Calculated properties

HSE06 hybrid DFT run on tetragonal barium germanate (I4₁/a) finished: atomic volume = 15.1 Å³ per atom
HSEsol run on MgZn3S4 (P-43m) finished: atomic volume = 20.0 Å³ per atom
HSE06 hybrid DFT run on orthorhombic ZnBeO₂ (Pna2₁) finished: atomic volume = 9.0 Å³ per atom
HSE06+D3 run on InSiS3 (R-3) finished: atomic volume = 20.7 Å³ per atom
r2SCAN meta-GGA run on monoclinic SnTaO₃ (C2) finished: atomic volume = 16.7 Å³ per atom [measured: SnTaO3 (Pm-3m): volume = 11.68 Å³/atom (diffraction)]
HSE06 hybrid DFT run on monoclinic Y₂O₂(O₂) (C2/m) finished: atomic volume = 12.8 Å³ per atom [measured: Y2O2(O2) (P21/c): volume = 17.16 Å³/atom (diffraction)]
r2SCAN meta-GGA run on hexagonal Fe₆Ga₂B (P6̄2m) finished: atomic volume = 11.6 Å³ per atom
r2SCAN meta-GGA run on monoclinic PbSc₂Te₄ (C2/m) finished: atomic volume = 33.3 Å³ per atom
r2SCANh run on monoclinic CsK(ClO₄)₂ (P2₁/m) finished: atomic volume = 17.3 Å³ per atom
r2SCAN+rVV10 run on orthorhombic Ag₂GeTeS₂ (Imm2) finished: atomic volume = 24.8 Å³ per atom
r2SCAN+rVV10 run on monoclinic CuAsO₄ (C2/c) finished: atomic volume = 13.0 Å³ per atom
r2SCAN meta-GGA run on YMgPd (P-62m) finished: atomic volume = 21.7 Å³ per atom
r2SCAN+rVV10 run on LiBaB3S6 (Cc) finished: atomic volume = 21.7 Å³ per atom [measured: volume = 22.00 Å³/atom (diffraction)]
r2SCAN meta-GGA run on monoclinic SnSiTe₃ (P2₁/c) finished: atomic volume = 37.2 Å³ per atom
r2SCANh run on Cu2ZnSiSe3S (Cm) finished: atomic volume = 20.3 Å³ per atom
r2SCAN+rVV10 run on La4Ir2I3 (P-3m1) finished: atomic volume = 33.1 Å³ per atom
r2SCAN meta-GGA run on tetragonal Y₂CoRu₃Si₄ (P4̄m2) finished: atomic volume = 16.1 Å³ per atom
r2SCAN meta-GGA run on tetragonal Hf₄TiN₄ (I4/m) finished: atomic volume = 12.4 Å³ per atom
r2SCAN meta-GGA run on tetragonal ordered Mg₀.₅Zn₀.₅Te (P4̄m2) finished: atomic volume = 31.1 Å³ per atom
GGA-PBEsol run on cubic Ta₆Fe₁₆Si₇ (Fm3̄m) finished: atomic volume = 11.7 Å³ per atom
r2SCAN+rVV10 run on monoclinic Ba₂VS₄ (P2₁/m) finished: atomic volume = 27.0 Å³ per atom
r2SCAN meta-GGA run on trigonal ordered Mg₀.₈Cd₀.₂Se (P3m1) finished: atomic volume = 26.7 Å³ per atom
r2SCAN meta-GGA run on rhombohedral La₆ZrO₁₂ (R3̄) finished: atomic volume = 16.4 Å³ per atom
r2SCAN meta-GGA run on triclinic FeGe₃ (P1̄) finished: atomic volume = 15.8 Å³ per atom